Calculated properties

Formula, Symmetry, measured, Theory, Remark, Calculated electronic band gap [eV]
PtIn8(PF6)7F6, P1, -, DFT-HSE06, -, 1.96
Rb₂₄La₇GaSb₁₆O₄₈, "P-3m1, no. 164", -, DFT-HSE06, -, 3.78
Mg₂InSbO₆, "R3, no. 146", -, DFT-HSE06, -, 4.06
Y₃BiO₆, "R-3, no. 148", -, G0W0 with spin-orbit coupling, -, 3.98
In₂BiSe, "I4₁/amd, no. 141", -, DFT-HSE06, -, 0.00
Zn₃BeSe₄, "I-42m, no. 121", -, DFT-HSE06, -, 3.04
In₂BiSb, "I-42d, no. 122", -, r²SCAN+rVV10, -, 0.00
AuGa15Se40, P1, -, DFT-HSE06, -, 1.25
LaGeBO₅ (LBGO), "P3₁21, no. 152", -, DFT-r2SCAN, -, 4.59
MnOCl (manganese(III) oxychloride), "P2₁/m, no. 11", -, r²SCAN+rVV10, -, 0.82
ZnInAlS₄, "I-4, no. 82", -, DFT-HSE06, -, 3.33
Fe₃Pb₂, "R-3m, no. 166", -, DFT-r2SCAN, -, 0.00
hexagonal dysprosium(III) oxide, -, Dy2O3 (Ia-3): band gap = 5.0 eV, DFT-HSE06, 4f levels left out, 5.75
Cs₂Sn₂Se₅, "C2/c, no. 15", -, DD-r²SCANH with spin-orbit coupling, -, 2.06
K3SbS4, Cmc21, -, DFT-HSE06, -, 3.39
PbGe4O9, C2, -, DFT-HSE06, -, 5.30
YAlN₂, "Pna2₁, no. 33", -, DFT-HSE06, -, 3.53
GaAl₂N₃, "Cmc2₁, no. 36", "GaAl2N3 (alloy, P63mc): band gap = 4.87 eV (film, optical transmittance and reflectance)", DD-r²SCANH with spin-orbit coupling, -, 5.67
Ga₂SiS, "P-4m2, no. 115", -, DFT-HSE06, -, 1.01
RbNa₂NbO₄, "P2₁/m, no. 11", -, DFT-HSE06, -, 5.37
AgCdGaTe3, Cm, -, DFT-HSE06, -, 0.70
SrCa₁₁(O₂)₆F₁₂, "P1, no. 1", -, DFT-HSE06, -, 5.75
Ga₇AlSi₈O₂₈, "P1, no. 1", -, DFT-r2SCAN, -, 4.73
NaGeN, "P6₃mc, no. 186", -, DFT-HSE06, -, 2.66